DFT results

Sr2ZrSnO6 (strontium zirconium tin oxide) in Amm2 by rigid-ion Morse (force field) (remark: doubtful) => V/N 14 Å3/atom
TiHfCN in P4/mmm, biaxial ε∥ = +1.5%, (001) plane by optB88-vdW => V/N 11 Å3/atom
FeBiI (iron bismuth iodide) in Pmn2_1, -1.5% uniaxial deformation along [001] by PBEsol => unit cell dimension a 3.754 Å, b lattice parameter 5.856 Å, c-axis length 6.421 Å, calculated density 9.216 g/cc, ⟨dNN⟩ 2.597 Å, minimum first-shell distance around Bi 2.599 Å
Ga2Al2N3As in Cm, -0.75% uniaxial deformation along [001] by PBE => unit cell dimension a 12.49 Å, b lattice parameter 3.389 Å, c-axis length 5.849 Å, calculated density 4.680 g/cc, ⟨dNN⟩ 2.013 Å, minimum first-shell distance around As 2.288 Å
GeSi2N4 in Pm, +1% uniaxial deformation along [100] by PBE => V/N 11 Å3/atom
D022 tantalum trialuminide, +2% uniaxial deformation along [001] by PET-OMat-S (machine-learned potential) => strain energy Es 4.459 meV atom⁻¹, stress along the uniaxial loading direction (positive for tension) 4.251 GPa
ordered Hf0.25Zr0.5Ti0.25O2 in P2/m by MACE-MPA-0 (machine-learned potential) => formation enthalpy -3.4 eV atom⁻¹
CoSnO3 in R-3 by PET-OMat-S (machine-learned potential) (remark: not the ground state) => V/N 12 Å3/atom
lead zirconate in Amm2, biaxial ε∥ = -0.8%, (001) plane by r2SCAN => unit cell dimension a 4.105 Å, b lattice parameter 5.848 Å, c-axis length 6.067 Å, calculated density 7.899 g/cc, ⟨dNN⟩ 2.096 Å, minimum first-shell distance around Zr 2.016 Å; vs experimental value: PbZrO3 (Amm2): a = 4.134, b = 5.89, c = 5.897 Å (diffraction, on the paper's own axes); unstrained PbZrO3 (Pbam): density 8.3 g/cm³
ordered In0.5Ga0.5Te, freestanding sheet by WC (remark: doubtful) => ionization energy 5.4 eV
MgCoNi2C (magnesium cobalt nickel carbide) in P4/mmm, sheared by +1.5% between the [100] and [001] axes by PBE => electronic DOS g(EF) 0.674 states/eV per atom
Ta8CN7 in Pm, -1.5% uniaxial deformation along [100] by r2SCAN => unit cell dimension a 5.534 Å, b lattice parameter 6.504 Å, c-axis length 5.761 Å, calculated density 12.47 g/cc, ⟨dNN⟩ 2.043 Å, minimum first-shell distance around N 1.995 Å
Ba2VNbO6 (barium vanadium niobium oxide) in P4/mmm by PBEsol => V/N 13 Å3/atom
Sr2NbZrO6 in I4/m by MACE-MPA-0 (machine-learned potential) => V/N 14 Å3/atom
Na2BiSbO6 in R3, biaxial ε∥ = -0.5%, (0001) plane by SCAN (remark: doubtful) => hole conductivity effective mass (directional harmonic mean) 6.725 m₀
Cr2AlNbSe6 (chromium aluminum niobium selenide) in R3 by PET-OMat-S (machine-learned potential) => formation enthalpy -0.6 eV atom⁻¹
tetragonal strontium zirconate, +1.6% [001] uniaxial strain, lateral dimensions fixed by BLYP => effective mass of electrons 0.71 m₀
In3GaPAs3 in Pmm2 by r2SCAN => calculated minimum direct band gap 0.373 eV
Ag4Cu3Al3 intermetallic in Amm2, at p = 10 GPa by PBEsol => unit cell dimension a 4.375 Å, b lattice parameter 2.721 Å, c-axis length 22.92 Å, calculated density 8.559 g/cc, ⟨dNN⟩ 2.565 Å, mean Al-site bond distance (CN = 12) 2.639 Å
NiFe in R-3m by MACE-MPA-0 (machine-learned potential) => total energy with respect to the P-6m2 structure 0.63 meV atom⁻¹
Zr4Mo2CN in P-3m1 by PBEsol (remark: doubtful: it includes the strain energy of another functional's geometry) => formation enthalpy -0.5 eV atom⁻¹
WMo2N3 (tungsten molybdenum nitride) in P-3m1, -2% uniaxial deformation along [1-100] by PBEsol => V/N 10 Å3/atom
In5GaN6 (indium gallium nitride) in P31m by HSEsol => calculated bandgap energy 0.9 eV
Cr3Te2Se in P-6m2, cell parameters taken from V3Te2Se by PBEsol => total magnetic moment per atom 1.7 Bohr magnetons per atom
NbVO4 (niobium vanadium oxide) in I4_1md, -3% uniaxial deformation along [001] by PBEsol => average lateral strain 0.891 %
Th2N2S in I4/mmm by mBJ => calculated minimum direct band gap 2.797 eV
orthorhombic potassium niobate, input structure: Amm2 (No. 38) by PBEsol => total energy with respect to the P4mm structure -2.01 meV atom⁻¹
NbSeTe, freestanding sheet, both in-plane lattice constants changed by +1% by r2SCAN => work function Φ 5.3 eV
Bi2Te2S, sheet, +2% biaxial strain in its plane by PBE+D4 => strain energy Es 6.018 meV atom⁻¹, average in-plane stress σ2D (+ tensile, − compressive) 1.540 N/m
CoIrNi2CuAl5 in Pm by PBEsol => unit cell dimension a 6.481 Å, b lattice parameter 2.896 Å, c-axis length 6.517 Å, calculated density 7.698 g/cc, ⟨dNN⟩ 2.485 Å, conventional unit-cell parameter β 90.68 °
LaPrZn6Si4 (lanthanum praseodymium zinc silicide) in P6/mmm, biaxial ε∥ = +1.2%, (0001) plane by PBEsol => total magnetic moment per atom 0.2 Bohr magnetons per atom
WMoC (tungsten molybdenum carbide) in I-4m2, -1.6% uniaxial deformation along [110] by SevenNet-l3i5 (machine-learned potential) => strain energy Es 1.832 meV atom⁻¹, stress along the uniaxial loading direction (positive for tension) -2.955 GPa